DFT results

crystal & space group & case & method & remark & result & experiment \\
\hline
D023 zirconium trialuminide & I4/mmm & (100)-oriented surface, 10.0 Å thick film & r²SCAN & - & computed E$_{gap}$ 0.0 eV & bulk ZrAl3 (tetragonal, I4/mmm): band gap = 0 eV (a metal, no gap) \\
ZnO & Pnma & (100) surface, 19.8 Å film & GGA-PBEsol & - & E$_{vac}$ − E$_{CBM}$ 5.1 eV & ZnO (P63mc): electron affinity = 4.42 eV (photoemission ionisation energy minus band gap) \\
Ag3Al & P-6m2 & - & BLYP & doubtful & average electron speed at the Fermi level 11.47 10⁵ m/s & - \\
Si4SeS3 & C2 & - & r2SCAN+rVV10 & - & ρ 2.433 g/cc; mean nearest-neighbor separation 2.179 Å; lattice constant a 7.150 Å; unit cell dimension b 12.03 Å; c-axis length 4.615 Å; angle between the a and c axes of the conventional cell 98.59 deg & - \\
silicon(II) sulfide (SiS) & Cmc2$_1$ & free-standing 2D crystal, 1-layer slab & HISS & doubtful: this k-mesh is coarse for a metal & ionization energy 5.9 eV & - \\
Pb$_7$S$_3$Se$_3$Te & P1 & neutral Te self-interstitial, 28-atom cell, chemical potentials of the pure elements & HSE & - & formation energy 2.2 eV & - \\
ZrIn$_3$ & - & (100) surface slab, ≈11 Å thick, In → Pb substitution at the outermost In sites & r²SCAN & - & work function φ 3.8 eV & - \\
dihafnium sulfide (Hf$_2$S) & P$\bar{3}$m1 & (11$\bar{2}$0)-oriented surface, 8.5 Å thick film & GGA-PBEsol & - & E$_{surf}$ 1.9 J/m2 & - \\
ordered Si$_{0.5}$Sn$_{0.5}$ & I2$_1$3 & - & SCAN+rVV10 & - & computed E$_{gap}$ 0.0 eV & - \\
Y$_2$SnTe$_4$ & C2/m & - & rev-vdW-DF2 & doubtful: it includes the strain energy of another functional's geometry & ΔH$_f$ -1.1 eV/atom & - \\
GdNbO4 & C2/c & (110) surface, 4.8 Å film & HSE & - & ionization energy 7.0 eV & - \\
Ca$_2$Fe$_2$Ge$_2$N & C2/m & (010)-oriented surface, 5.9 Å thick film & r²SCAN & - & E$_{surf}$ 1.3 J/m2 & - \\
YHBr$_2$ & R3m & neutral missing H atom, cell size N$_{atoms}$ = 28 & HSE06+D3(BJ) & - & computed widest DOS gap near the Fermi level E$_F$ 2.597 eV; computed E$_{LUMO}$ − E$_{HOMO}$ 1.446 eV; cell spin magnetic moment 1 Bohr magnetons; highest spin magnetic moment among all atomic sites 0.077 Bohr magnetons & - \\
strontium mononitride (SrN) & C2/m & - & HSE & - & electronic density of states near the Fermi level (within about 0.4 eV) 0.344 states/eV per atom & - \\
Rb$_2$ReI$_6$ & Fm$\bar{3}$m & - & r²SCAN & not the ground state & magnetization M 0.3 μ_B/atom & - \\
BeZn$_4$Se$_3$Te$_2$ & Imm2 & (100)-oriented surface, 8.1 Å thick film & LDA & doubtful: it includes the strain energy of another functional's geometry & E$_{surf}$ 0.4 J/m2 & - \\
ordered Hf$_{0.875}$Ti$_{0.125}$C & P4/mmm & neutral missing C atom (site 2 of 4), cell size N$_{atoms}$ = 32 & r²SCAN & - & electronic density of states near the Fermi level (within about 0.4 eV) 0.170 states/eV per atom & - \\
Au4Ag7 & P-6m2 & Cd substituting for Au (11-fold site), 1 in 16 & MS-B86bl & doubtful: it includes the strain energy of another functional's geometry & energy of substitution -0.1 eV & - \\
PdGeS$_3$ & C2/m & Si incorporated on the Ge sublattice, substituted fraction x = 1/6 & HSE & doubtful: it includes the strain energy of another functional's geometry & energy of substitution -1.0 eV & - \\
ordered Hf$_{0.5}$Zr$_{0.5}$O$_2$ & P4/nbm & - & r²SCAN & - & computed E$_{gap}$ 4.4 eV & - \\
Ti$_3$In & Pm$\bar{3}$m & (111)-oriented surface, 7.1 Å thick film & HSE03 & - & computed E$_{gap}$ 0.0 eV & - \\
BaCa$_2$PSb & P4mm & - & r²SCAN & - & computed E$_{gap}$ 1.9 eV & - \\
CdHg5S6 & P1 & Ag substituting for Cd, 1 in 4 & HSE06+D3(BJ) & - & computed widest DOS gap near the Fermi level E$_F$ 1.241 eV; computed E$_{LUMO}$ − E$_{HOMO}$ 0.596 eV; cell spin magnetic moment 1 Bohr magnetons; highest spin magnetic moment among all atomic sites 0.233 Bohr magnetons & - \\
Ba2Si & Pnma & (001) surface, 10.0 Å film & HSE & - & computed E$_{gap}$ 0.4 eV & - \\
SrAu$_4$In & F$\bar{4}$3m & K incorporated on the Sr sublattice, with 25% potassium & WC & - & n(193 nm) 1.099; k (193 nm) 1.473 & - \\
Y$_6$Si$_2$PTe$_3$ & C2/m & neutral missing Te atom (site 1 of 2), cell size N$_{atoms}$ = 36 & HSE & - & electronic density of states near the Fermi level (within about 0.4 eV) 0.254 states/eV per atom & - \\
Na$_2$Li$_2$ZrO$_4$ & C2/m & neutral Li self-interstitial, 27-atom cell, chemical potentials of the pure elements & MACE-MPA-0 (machine-learned potential) & - & formation energy 0.4 eV & - \\
A15 Mo$_3$Ge & Pm$\bar{3}$n & Zn incorporated on the Mo sublattice, substituted fraction x = 1/24 & LDA & doubtful: it includes the strain energy of another functional's geometry & energy of substitution 1.6 eV & - \\
Ta$_6$Mo & R$\bar{3}$ & (10$\bar{1}$0)-oriented surface, 10.5 Å thick film & GGA-PBEsol & - & work function φ 4.4 eV & - \\
CaRuO$_4$ & I4$_1$/amd & Mg incorporated on the Ca sublattice, substituted fraction x = 1/6 & r2SCAN+rVV10 & - & cell spin magnetic moment 0.000 Bohr magnetons; highest spin magnetic moment among all atomic sites 0.892 Bohr magnetons & - \\
ZnPS3 & P-1 & sheet, 1 layer & HSE06+D3 & - & cleavage energy E$_{cl}$ 0.2 J/m2 & - \\
LaNiRhSn$_2$ & P4/nmm & - & r²SCAN & - & lattice constant a 4.451 Å; c-axis length 10.53 Å; ρ 8.560 g/cc; mean nearest-neighbor separation 2.731 Å; minimum atomic pair distance r$_{min}$ 2.527 Å & - \\